First-principles data

Au (gold) [Fm-3m]
functional: PBEsol
elastic constant C44: 34.88 GPa
Drude plasma energy (mean over directions): 8.926 eV
resistivity times mean free path, ρλ (mean over directions): 8.366 10⁻¹⁶ Ω m²
Poisson's ratio (Hill average): 0.435
longitudinal speed of sound in a polycrystal: 3.278 km/s
transverse speed of sound in a polycrystal: 1.109 km/s
measured: C44 42.4 GPa (cubic, single crystal, 298 K, adiabatic), plasma energy 9.1 eV (Drude model parameter), Poisson's ratio 0.44 (fcc), longitudinal speed of sound 3.24 km/s (293 K, hard-drawn), transverse speed of sound 1.2 km/s (polycrystal, 295 K)

InAlN2 [P3m1]
functional: PET-OMat-S (machine-learned potential)
formation energy: -0.6 eV per atom

ordered ZnSe0.5Te0.5 [P-4m2], 2 GPa
functional: PBEsol
change in volume: -3.207 %

alpha-quartz silicon dioxide [P3_121], (0001) plane strained biaxially by +1%
functional: PET-OMat-S (machine-learned potential)
mean lattice thermal conductivity at 300 K: 4.522 W/(m K)
lattice thermal conductivity across the c axis at 300 K: 3.832 W/(m K)
lattice thermal conductivity along the c axis at 300 K: 5.901 W/(m K)
mean lattice thermal conductivity at 300 K with a single isotope of each element: 4.531 W/(m K)
measured: unstrained SiO2 (quartz, P3121): thermal conductivity 7.69 W/(m K) (average over directions), thermal conductivity 12 W/(m K) (along c, normal conditions); unstrained SiO2 (α-quartz, P3121): thermal conductivity 0.0621 W/(cm K) (single crystal, in the basal plane, 300 K)

Ti2AlN [P6_3/mmc], (0001) plane strained biaxially by -1.2%
functional: PBEsol
lattice constant a: 2.929 Å
lattice constant c: 13.63 Å
density: 4.482 g/cm³
mean distance to the nearest neighbour: 2.242 Å
shortest distance from Al to its first shell of neighbours: 2.812 Å
longest distance from Al to its first shell of neighbours: 2.929 Å
measured: unstrained Ti2AlN (hexagonal H phase, P63/mmc): a = 2.994 Å, density 4.3 g/cm³ (calculated from lattice parameters)

anti-La2O3-type Mg3Sb2
functional: PBEsol
volume: 26 Å³ per atom
measured: volume 26.18 Å³/atom (diffraction)

luzonite-type InGa3P4 [P-43m]
functional: LDA
electron effective mass: 0.13 electron masses

B1 scandium monoselenide
functional: PBE
bulk modulus: 82 GPa

cubic diamond (carbon), (001) plane strained biaxially by +2%
functional: PET-OMAD-S+D3(BJ) (machine-learned potential)
mean lattice thermal conductivity at 300 K: 1793 W/(m K)
lattice thermal conductivity across the c axis at 300 K: 1805 W/(m K)
lattice thermal conductivity along the c axis at 300 K: 1767 W/(m K)
mean lattice thermal conductivity at 300 K with a single isotope of each element: 2421 W/(m K)
measured: unstrained C (Fd-3m): thermal conductivity 2400 W/(m K) (single crystal, 295 K), thermal conductivity 2200 W/(m K) (300 K)

cubic strontium chloride
functional: PBEsol
density: 3.196 g/cm³
mean distance to the nearest neighbour: 2.991 Å
lattice constant a: 6.907 Å
mean distance from the Sr site to its 8 nearest neighbours: 2.991 Å
measured: density 3.052 g/cm³ (fluorite, 300 K, X-ray density), a = 6.977 Å (fluorite type)

ordered Cd0.5Mg0.5S [R3m]
functional: HSE03
computed band gap: 2.8 eV

RbN3 (rubidium azide) [P4/mmm], 8 GPa
functional: PBEsol
remark: without LO-TO splitting
highest zone-center phonon: 2238 cm⁻¹
measured: RbN3 (I4/mcm) at ambient pressure: highest zone-centre phonon 2008 cm⁻¹ (infrared)